DFT results

According to CAM-B3LYP, K2MgTe2 (space group Ibam) has a theoretical band gap of 5.73 eV.
According to HSE06, monoclinic ordered Ba<sub>1.5</sub>Sr<sub>0.5</sub>MgP<sub>2</sub> (space group Cm) has a theoretical band gap of 1.66 eV.
According to PBEsol, orthorhombic intermetallic Ca<sub>3</sub>MgAg<sub>5</sub>La<sub>3</sub> (space group Imm2) has a theoretical band gap of 0.00 eV.
As measured, unstrained Ga2O3 (β, C2/m) has a band gap of 4.8 eV (298 K). According to evGW0@r²SCAN, β-gallium oxide (+1% axial strain in the [010] direction) has a theoretical band gap of 4.67 eV.
At the B3LYP level, rhombohedral BaMg<sub>2</sub>P<sub>2</sub>O<sub>8</sub> (space group R-3) shows a theoretical band gap of 7.85 eV.
In experiments on Bi2S3 (orthorhombic, Pnma), the band gap is 1.3 eV. According to HSE06+D3, rhombohedral Bi<sub>2</sub>S<sub>3</sub> (bismuth sulfide) (space group R-3m) has a theoretical band gap of 1.45 eV.
Experimentally, unstrained SnO (P4/nmm) has a band gap of 0.7 eV. According to DD-r²SCANH, orthorhombic SnO (tin monoxide) (space group Pmn2<sub>1</sub>) (+2% biaxial strain parallel to (001), zero out-of-plane strain) has a theoretical band gap of 2.71 eV.
According to GW (G₀W₀@PBE), trigonal gallium aluminum antimonide (GaAl<sub>2</sub>Sb<sub>3</sub>) (space group P3m1) (under 4 GPa pressure) has a theoretical band gap of 1.30 eV.
At the r²SCAN+D3(BJ) level, monoclinic Br<sub>2</sub>ICl (space group C2/m) (+3% biaxial strain parallel to (001), zero out-of-plane strain) (remark: doubtful: it relaxed to a cell whose proportions differ from the given one's by over 8%) shows a theoretical band gap of 1.34 eV.
Measurements on unstrained CaMoO4 (tetragonal scheelite, I41/a) find a band gap of 3.79 eV (powder, UV-vis diffuse reflectance). At the MGGAC level, scheelite-type CaMoO4 (space group I41/a) (+1% biaxial strain in the (001) plane) shows a theoretical band gap of 3.97 eV.
In the lab, MgTe (F-43m) shows a band gap of 3.6 eV. According to B1WC, rock-salt magnesium telluride has a theoretical band gap of 1.19 eV.
According to MS2, tetragonal intermetallic Hf<sub>5</sub>Pt<sub>3</sub> (space group P-4m2) (uniaxial ε_[001] = +3%, ε<sub>⊥</sub> = 0) has a theoretical band gap of 0.00 eV.
According to r2SCAN, tetragonal Ga<sub>7</sub>NP<sub>6</sub> (space group I-4m2) has a theoretical band gap of 1.24 eV.
According to HSE12, Ag7P (space group Fm-3m) has a theoretical band gap of 0.00 eV.
At the B3LYP level, rhombohedral ordered PbHf<sub>0.5</sub>Ti<sub>0.5</sub>O<sub>3</sub> (space group R3) (constrained to the Pb<sub>2</sub>HfZrO<sub>6</sub> lattice) shows a theoretical band gap of 3.83 eV.
At the HSE03 level, trigonal intermetallic Ni<sub>2</sub>Ga<sub>2</sub>Sn (space group P-3m1) (-4.5% biaxial strain parallel to (0001), zero out-of-plane strain) shows a theoretical band gap of 0.00 eV.